Pd6ScLa [P4/mmm, no. 123]; hybrid DFT (HSE06); N(E) within ~0.4 eV of EF: 0.236 states/eV per atom
IrCuLaGe2 [I-4m2, no. 119]; SevenNet-0 (machine-learned potential) (remark: without LO-TO splitting); highest-frequency Γ mode without LO–TO splitting: 201 1/cm
InTl4Br5(110) surface [I4/m, no. 87], slab thickness = 7.3 Å; vdW-DF2; conduction band minimum below the vacuum level: 2.92 eV
GaB4P5 [Imm2], neutral B vacancy (site 2 of 2), 30-atom cell, from the pure elements; r2SCAN+D3(BJ); energy of formation: 4.00 eV
SnMo3S7Te [P3m1, no. 156], vanadium dopant on a molybdenum site (site 1 of 3), substitution level 1/9; N12; N(E) within ~0.4 eV of EF: 0.167 states/eV per atom
triclinic WCuO4; r2SCAN-L (remark: not the ground state); N(E) within ~0.4 eV of EF: 0.076 states/eV per atom; spin polarisation of the electronic states near the Fermi level: -20.96 %; largest on-site spin moment: 0.648 μB [measured: ordered moment 0.67 μB (triclinic cuproscheelite, for Cu)]
LaTeO4F [C2/m]; hybrid DFT (HSE06); minimum nearest-neighbour distance: 1.789 Å
Ti4SiC2Sb [P-6m2, no. 187], neutral antimony antisite on the titanium site (Sb_Ti) (site 1 of 2), 32-atom supercell, elemental reference states; PET-OMAD-S (machine-learned potential); energy of formation: 5.16 eV